| Formula | Space group | Case | Theory | Remark | Result | measured |
|---|---|---|---|---|---|---|
| MoPt2Si3 | Pmc2_1 | -1% [001] uniaxial strain | PBEsol | - | unit-cell edge length a 3.500 angstrom; unit-cell parameter b 9.149 angstrom; c-axis length 5.408 angstrom; D_calc 10.94 g/cm^3; average distance from each atom to its closest neighbor 2.430 angstrom; distance from molybdenum to the closest atom in its first coordination shell 2.517 angstrom | MoPt2Si3 (Pmc21): a = 3.484, b = 9.151, c = 5.482 Å (293 K, diffraction, on the paper's own axes) |
| HfV2TiSi8 | Cm | - | r2SCAN | - | D_calc 5.446 g/cm^3; average distance from each atom to its closest neighbor 2.471 angstrom; unit-cell edge length a 13.55 angstrom; unit-cell parameter b 3.507 angstrom; c-axis length 7.097 angstrom; β angle of the conventional unit cell 90.00 degrees | - |
| InNaO | P4/mmm | -2.4% biaxial strain in the (001) plane | PBE+rVV10L | - | average DOS within approximately ±0.2 eV of the Fermi level 0.217 states/eV per atom; mean Fermi speed 5.714 10⁵ m/s; energy difference ΔE with respect to the unstrained lattice 6.694 meV atom⁻¹; mean in-plane stress σ∥ (positive = tensile) -2.587 GPa | - |
| Pb3S2Se | I4/mmm | - | LDA | doubtful: it includes the strain energy of another functional's geometry | heat of formation -0.54 eV per atom | - |
| PdNi3Si4 | Pm | +3.6% uniaxial strain along [001], other dimensions held | PBEsol | - | calculated electronic band gap 0.00 eV | - |
| rock-salt ZrO | - | - | WC | doubtful | average DOS within approximately ±0.2 eV of the Fermi level 0.439 states/eV per atom | - |
| Ga6Al2NP7 | Pm | +1.6% equibiaxial strain in (100) | PBE | - | directionally averaged hole effective mass (harmonic mean) 0.224 m0; energy difference ΔE with respect to the unstrained lattice 4.994 meV atom⁻¹; mean in-plane stress σ∥ (positive = tensile) 2.699 GPa | - |
| ZrNbNi2 | Pm | - | PBEsol | - | average DOS within approximately ±0.2 eV of the Fermi level 1.084 states/eV per atom; mean Fermi speed 1.898 10⁵ m/s | - |
| PbTiO2S | P4mm | - | GW (G0W0 from LDA) | - | calculated electronic band gap 2.14 eV | - |
| TiSi2O6 | C222 | P2 order with 33% unlike pairs | MACE-MPA-0 (machine-learned potential) | - | heat of formation -3.01 eV per atom | - |
| Al4P2AsSb | Cm | - | GFN1-xTB (tight binding) | - | ΘD (elastic) 342.6 K | - |
| TiW3N2 | Imm2 | - | BLYP | - | average DOS within approximately ±0.2 eV of the Fermi level 0.363 states/eV per atom | - |